Calculated properties

Within PET-MAD-S 1.6 (machine-learned potential), Mg2HgS2Te (Cm) is found to have a shear modulus (Hill average) of 15.66 GPa, a Young's modulus (Hill average) of 42.40 GPa, a Poisson's ratio (Hill average) of 0.354, a longitudinal speed of sound in a polycrystal of 3.912 km/s, a transverse speed of sound in a polycrystal of 1.859 km/s and an elastic Debye temperature of 207.7 K.
Ni₃PtS₆ (R3̄) (R3̄ site ordering, fraction of unlike pairs = 50%) was studied in DFT (r2SCAN), where its volume equals 15 Å³/atom.
Within r2SCAN+D3(BJ), GaBiSe2Te (P3m1) is found to have a volume of 27 Å³/atom.
Ni₅Co₇ (Pmm2) (+3% [001] uniaxial strain) was studied in HISS (remark: doubtful), where its volume equals 12 Å³/atom.
Within DFT-PBEsol, Ti6O (P-31c) (+3.6% biaxial strain in the (10-10) plane) is found to have a volume of 15 Å³/atom. As measured, unstrained Ti6O (P-31c) has a volume of 15.49 Å³/atom (diffraction).
CdSn₄S₄Te (I4/m) (at the lattice parameters of Pb₄CdS₄Te) was studied in DFT-PBEsol, where its theoretical band gap equals 0.0 eV.
Within optB88-vdW, VAu₃Te₄ (P4̄2m) (remark: doubtful: it includes the strain energy of another functional's geometry) is found to have an energy of formation of 0.0 eV/atom.
Within DFT (r2SCAN), Mg₂Sr₃P₄ (C2/m) is found to have a volume of 25 Å³/atom.
AlCuNb (Imma) was studied in MACE-MPA-0 (machine-learned potential), where its shear modulus (Hill average) equals 79.62 GPa, its Young's modulus (Hill average) equals 199.9 GPa, its Poisson's ratio (Hill average) equals 0.255, its longitudinal speed of sound in a polycrystal equals 5.927 km/s, its transverse speed of sound in a polycrystal equals 3.397 km/s and its elastic Debye temperature equals 458.5 K.
Sn₅SSe₅Te₄ (P3m1) was studied in r2SCAN+D3(BJ), where its density equals 5.980 g/cm³, its mean distance to the nearest neighbour equals 2.785 Å, its lattice constant a equals 3.918 Å, its lattice constant c equals 31.97 Å and its mean distance from the Sn site to its 6 nearest neighbours equals 2.798 Å.
Within DFT-PBEsol, Zn₃CdTe₄ (I4̄2m) is found to have a shear modulus (Hill average) of 20.93 GPa, a Young's modulus (Hill average) of 54.82 GPa, an elastic constant C11 of 65.84 GPa, an elastic constant C12 of 39.17 GPa and an elastic constant C13 of 39.03 GPa.
Within GFN1-xTB (tight binding), Sn₂Si₅C₄Ge₃ (R3m) (at 0.5 gigapascals) is found to have a theoretical band gap of 0.0 eV.
Within HSE06+D3, C₅F₃BrOS (P2₁/c) is found to have a density of 2.188 g/cm³, a mean distance to the nearest neighbour of 1.391 Å, a lattice constant a of 4.385 Å, a lattice constant b of 8.379 Å, a lattice constant c of 20.29 Å and a β of the conventional cell of 93.89 °.
C₂H₁₂B₂N₂ (P2₁/c) (at 6 gigapascals) was studied in HSE06+D3, where its theoretical band gap equals 7.6 eV.
Pt₂Cr₂TiTa₃ (I4mm) was studied in DFT (r2SCAN), where its volume equals 15 Å³/atom.
Ni₅Ir (P6̄2m) (+1.5% isotropic strain within the (0001) plane) was studied in DFT (r2SCAN), where its net moment equals 0.8 μB/atom.
AgSbS₂ (Pnma) (at 3 gigapascals) was studied in hybrid DFT (HSE06), where its volume equals 22 Å³/atom. Experimentally, AgSbS2 (C2/c) at ambient pressure has a volume of 23.17 Å³/atom (diffraction).
Al₄CuNi (C2/m) was studied in PET-OMat-S (machine-learned potential), where its bulk modulus equals 108 GPa.
Within DFT (r2SCAN), MgCaGe (P6̄2m) is found to have a lattice constant a of 7.306 Å, a lattice constant c of 4.477 Å, a density of 3.298 g/cm³, a mean distance to the nearest neighbour of 2.896 Å, a shortest distance from Mg to its first shell of neighbours of 2.781 Å and a longest distance from Mg to its first shell of neighbours of 3.500 Å.
Cu2ZnGeSe4 (Pmn21) was studied in rVV10, where its reflectance at 589 nm equals 31.50 %, its refractive index at 589 nm equals 3.073, its extinction coefficient at 589 nm equals 1.164, its refractive index at 193 nm equals 1.735 and its extinction coefficient at 193 nm equals 2.062.
Within SCAN, Sr₄Sb₂Se (I4/mmm) is found to have a theoretical band gap of 1.0 eV.
Within r2SCAN+rVV10, Ni4AgSe8 (F-43m) is found to have a volume of 20 Å³/atom.
PdMoNb₆ (I4/mmm) (-1.5% isotropic strain within the (110) plane) was studied in SOGGA, where its density of states within about 0.2 eV of the Fermi level equals 0.776 states/eV per atom.
Zn₆S₂Se₃Te (Pm) was studied in HSE06@PBE, where its theoretical smallest direct gap equals 1.844 eV.
CO₂ (R3̄c) was studied in HSE06+D3(BJ), where its theoretical band gap equals 8.5 eV.
Within hybrid DFT (HSE06), NbSe₂ (P4₂/mnm) is found to have a volume of 23 Å³/atom. Experiment gives NbSe2 (P-6m2) a volume of 22.24 Å³/atom (diffraction).
C4H10Cl2N10Zn (C2/c) (+3.6% biaxial strain in the (001) plane, other dimensions held) was studied in PET-MAD-S 1.6+D3(BJ) (machine-learned potential), where its energy relative to the unstrained cell equals 2.174 meV/atom and its mean in-plane stress, positive in tension equals 0.772 GPa.
Within SevenNet-l3i5 (machine-learned potential), V₃Hf (P4/nmm) is found to have an elastic constant C44 of 22.68 GPa, a Poisson's ratio (Hill average) of 0.417, a longitudinal speed of sound in a polycrystal of 4.534 km/s, a transverse speed of sound in a polycrystal of 1.714 km/s and an elastic Debye temperature of 231.2 K.
Within HSE06+D3(BJ), Ta₄Hf₄TeSe₃ (I4mm) is found to have a density of states within about 0.4 eV of the Fermi level of 0.428 states/eV per atom.
ZnHg₃S₂Se₂ (Cmm2) (-2% [100] uniaxial strain) was studied in DFT (r2SCAN), where its lattice constant a equals 8.173 Å, its lattice constant b equals 8.418 Å, its lattice constant c equals 6.004 Å, its density equals 7.149 g/cm³, its mean distance to the nearest neighbour equals 2.463 Å and its shortest distance from Zn to its first shell of neighbours equals 2.336 Å.
Within hybrid DFT (HSE06), Cd₂BaCs₂S₄ (C2/m) is found to have an energy of formation of -1.3 eV/atom.
Ta₃VC₃Si (R3m) was studied in DFT-PBEsol, where its volume equals 12 Å³/atom.